DFT results

PBEsol run on Ca2ZrSnO6 (space group P4/mmm) finished: crystal density = 4.788 g cm⁻³, nearest-neighbor distance averaged over all atoms = 2.184 Å, cell length a = 4.072 Å, cell parameter along the c axis = 8.076 Å, ⟨dNN⟩ (Ca site, 12-fold coordination) = 2.871 Å
PBE run on V3Fe2Cd6Al2 (space group I-43m) finished: net magnetic moment μ = 0.4 μB/atom
MACE-MPA-0 (machine-learned potential) run on ordered Ga0.5Al0.5P0.75Sb0.25 (space group Pm) finished: VRH shear modulus G = 38.09 GPa, Young's modulus (Voigt–Reuss–Hill average) = 98.28 GPa, Poisson's ratio νH in the Hill approximation = 0.290, estimated Vickers hardness (empirical correlation) = 5.752 GPa, polycrystalline longitudinal sound velocity = 5.875 km s⁻¹, S-wave velocity of the polycrystalline material = 3.194 km s⁻¹
PBEsol run on NiRhCo2 (space group P3m1) finished: net magnetic moment μ = 1.1 μB/atom
PBE run on ordered PbHf0.5Zr0.5O3 (space group Pmm2) (remark: doubtful) finished: direction-averaged hole mass mh (harmonic mean) = 0.578 m0
PET-OMat-S (machine-learned potential) run on Ni3Cu (space group Pmmm) finished: formation enthalpy = 0.0 eV per atom
vdW-DF-cx run on InB5P6 (space group Amm2) finished: density of electronic states g(E) within roughly 0.4 eV on either side of the Fermi level = 0.095 states/eV per atom
RPBE run on CsCl-type RuTi finished: K0 = 205 GPa
rVV10 run on MnNiCl2Br2 (space group C2/m) finished: largest local magnetic moment (spin contribution) = 4.327 μ_B
PBE run on NaCl-type YTe finished: K0 = 62 GPa [experimental value: bulk modulus = 67 GPa (powder, high-pressure energy-dispersive XRD)]
PBE run on SnSSe (space group Cc), uniaxial strain ε = -1.6% along [010] finished: computed energy gap = 1.5 eV [experimental value: SnSSe (alloy, P-3m1): band gap = 1.59 eV (nanostructure, diffuse reflectance)]
PW91 run on GdN (space group Fm-3m), -4.5% biaxial strain in the (001) plane finished: density of electronic states g(E) within roughly 0.2 eV on either side of the Fermi level = 0.067 states/eV per atom, spin polarization near the Fermi level = 64.35 %, largest local magnetic moment (spin contribution) = 7.125 μ_B [experimental value: GdN (Fm-3m): ordered moment = 7 μB (film, 79.4 nm, for Gd, SQUID saturation magnetisation)]
LDA run on wurtzite SiGe (space group P63mc) finished: V/N = 21 A^3/atom
LDA run on CsCdF3 (space group Pm-3m) (remark: without LO-TO splitting) finished: highest-frequency Γ mode without LO–TO splitting = 412 cm-1
PBE+D3 run on Cs2BiSbO4 (space group P1) finished: electron effective mass m* = 1.04 m0
PET-OMat-S (machine-learned potential) run on MoTe2, two-dimensional structure, under an in-plane biaxial strain of +1% finished: energy relative to the unstrained structure = 2.380 meV per atom, avg. in-plane σ2D (tension > 0) = 1.016 N/m
r2SCAN run on HfCo2 (space group Fd-3m) finished: density of electronic states g(E) within roughly 0.2 eV on either side of the Fermi level = 0.481 states/eV per atom, spin polarization near the Fermi level = 2.45 %, largest local magnetic moment (spin contribution) = 1.222 μ_B
PBE run on NiFe (space group C2/m), -1.5% biaxial strain parallel to (100) finished: V/N = 11 A^3/atom [experimental value: unstrained NiFe (P4/mmm): volume = 11.49 Å³/atom (diffraction)]
rVV10 run on Mo3CrS4Se4 (space group P3m1), uniaxial strain ε = -0.8% along [11-20] finished: V/N = 19 A^3/atom
PBE0 run on inverse Heusler Mn2CoAl, +2.4% (001) biaxial strain, out-of-plane dimension fixed (remark: doubtful) finished: largest local magnetic moment (spin contribution) = 3.815 μ_B
PBEsol run on NbReGe2Si2 (space group Cm), +1% (001) biaxial strain, out-of-plane dimension fixed finished: density of electronic states g(E) within roughly 0.2 eV on either side of the Fermi level = 0.258 states/eV per atom, energy relative to the unstrained structure = 3.966 meV per atom, average in-plane stress (tensile positive) = 4.546 GPa
Tersoff (force field) run on C (space group Fd-3m) finished: VRH shear modulus G = 571.8 GPa, Young's modulus (Voigt–Reuss–Hill average) = 1202 GPa, C11 = 1088 GPa, C12 = 125.2 GPa, C44 = 641.3 GPa, Poisson's ratio νH in the Hill approximation = 0.051 [experimental value: shear modulus = 535 GPa (diamond, isotropic average), Young's modulus = 1141 GPa (diamond), C11 = 1076.4 GPa (cubic, 298 K), C12 = 125.2 GPa (cubic, 298 K), C44 = 577.6 GPa (295 K, resonant ultrasound spectroscopy), Poisson's ratio = 0.07 (diamond, CVD)]
PBEsol run on ZrSn3Se8 (space group R-3m), keeping the ZrSn3S8 lattice finished: nearest-neighbor distance averaged over all atoms = 2.661 Å, ⟨dNN⟩ (Se site, 3-fold coordination) = 2.677 Å
PBEsol run on In3AsSb2 (space group I-4m2), +2.25% biaxial strain parallel to (001) finished: computed energy gap = 0.0 eV
PBE run on ordered Mg0.5Zn0.5Se (space group P3m1), -1.6% biaxial strain parallel to (0001) finished: V/N = 25 A^3/atom
CHGNet 0.3.0 (machine-learned potential) run on Nowotny–Juza LiZnN, -0.8% biaxial strain parallel to (110) (remark: without LO-TO splitting) finished: highest-frequency Γ mode without LO–TO splitting = 393 cm-1
LDA run on TiWAlC (space group P-6m2), P-6m2 configuration, 33% heteroatomic pairs finished: density of electronic states g(E) within roughly 0.4 eV on either side of the Fermi level = 0.477 states/eV per atom, ΔE vs. P-3m1 order = -67.57 meV per atom
PBEsol run on AgCl (space group P63mc) finished: crystal density = 4.680 g cm⁻³, nearest-neighbor distance averaged over all atoms = 2.541 Å, cell length a = 4.195 Å, cell parameter along the c axis = 6.674 Å, ⟨dNN⟩ (Ag site, 4-fold coordination) = 2.548 Å [experimental value: AgCl (Fm-3m): density = 5.56 g/cm³ (single crystal, 293 K)]
LDA run on Pd2IrNiGe2 (space group P-6m2) finished: computed energy gap = 0.0 eV
PBE run on NbVN2 (space group Pmm2), -1% uniaxial strain along [100] finished: density of electronic states g(E) within roughly 0.4 eV on either side of the Fermi level = 0.183 states/eV per atom
HSE06 run on Ga2SeTe2, two-dimensional structure, keeping the Sb2SeTe2 lattice finished: computed energy gap = 0.0 eV
PET-OMat-S (machine-learned potential) run on NbWMo2 (space group Fm-3m) finished: V/N = 16 A^3/atom